Simulation summary

Formula  Symmetry  System  lab value  Method  Remark  Volume per atom [Å³/atom]
W4S5Se3  P3m1, no. 156  -2% biaxial strain in the (0001) plane  -  GFN1-xTB (tight binding)  -  17.1
HfTiO4  Cm, no. 8  +2% biaxial strain in the (010) plane  -  MACE-MPA-0 (machine-learned potential)  -  13.9
Hf3TiN4  P21/m, no. 11  -2.4% biaxial strain in the (100) plane  -  PET-OMat-S (machine-learned potential)  -  10.9
GeSiP2  R3m, no. 160  -  -  rev-vdW-DF2  -  23.3
YCd3  Fm-3m  at 3 GPa  YCd3 (Fm-3m) at ambient pressure: volume = 25.45 Å³/atom (diffraction)  DFT (r2SCAN)  -  21.8
Pt4SiGe3  Pm, no. 6  +1% biaxial strain in the (001) plane  -  PET-MAD-S 1.6 (machine-learned potential)  -  16.3
BaH2GeO4  I-42d, no. 122  -  -  DFT (PBEsol)  -  12.5
Cu2NF  P-4m2, no. 115  -  -  DFT (PBE)  -  12.1
Cr2Au  I4/mmm, no. 139  -  -  DFT (PBEsol)  doubtful  13.3
PtNi3Ge2Si2  Pm, no. 6  -  -  SevenNet-l3i5 (machine-learned potential)  -  13.7
GaBP2  P-4m2  -  -  DFT (LDA)  -  15.4
ZrSnS4  P-4m2, no. 115  -  -  PET-OMat-S (machine-learned potential)  -  22.1
PtHg4  Im-3m, no. 229  -  volume = 23.67 Å³/atom (diffraction)  DFT (r2SCAN)  -  25.1
RhAl3  Pm-3m, no. 221  -  -  MACE-MPA-0 (machine-learned potential)  -  14.4
CdI2-type HfSe2  -  -  -  r2SCAN+rVV10  -  25.2
W2Mo2S3Se5  Pm  -  -  GFN1-xTB (tight binding)  -  18.5
Ta5MoC3N3  P3m1, no. 156  +2% uniaxial strain along [11-20]  -  PET-OMat-S (machine-learned potential)  -  10.9
HfZrO4  Pmn21, no. 31  at 2 GPa  -  PET-MAD-S 1.6 (machine-learned potential)  -  12.6
Heusler Co2MnGa  Fm-3m  at 4 GPa  -  MACE-MPA-0 (machine-learned potential)  -  11.6
fluorite-type SnO2  -  -  SnO2 (P42/mnm): volume = 11.97 Å³/atom (diffraction)  DFT (PBE)  -  11.4
Ru5Rh  P-6m2, no. 187  -  -  MACE-MPA-0 (machine-learned potential)  -  13.9
In4Ga2P3Sb3  Cm, no. 8  +0.8% biaxial strain in the (001) plane  -  DFT (LDA)  -  27.4
Sb4TeSe  P-3m1, no. 164  +2.25% uniaxial strain along [0001]  -  PET-OMat-S (machine-learned potential)  -  30.9
BaTe3  P-421m  +1.2% uniaxial strain along [100]  -  PET-OMat-S (machine-learned potential)  -  35.9
LaRu2P2  I4/mmm, no. 139  -  -  LAK  -  18.4
PbSnHfNbO6  F-43m, no. 216  -  -  DFT (PBEsol)  -  13.4
Sr3ZrHfTiO9  Amm2, no. 38  at 3 GPa  -  DFT (r2SCAN)  -  13.2
o-Ni4B3  -  -1% biaxial strain in the (001) plane  unstrained Ni4B3 (Pnma): volume = 8.36 Å³/atom (diffraction)  DFT (r2SCAN)  -  8.1
CaCo2P2  I4/mmm, no. 139  -  -  DFT (PBEsol)  -  13.6
WSeTe  P-3m1, no. 164  -  -  DFT (LDA)  -  21.9
CoCuTe4  P21/c, no. 14  +3% biaxial strain in the (001) plane  -  PW91  -  23.8
HfSSe  P3m1, no. 156  -  -  optB88-vdW  -  23.9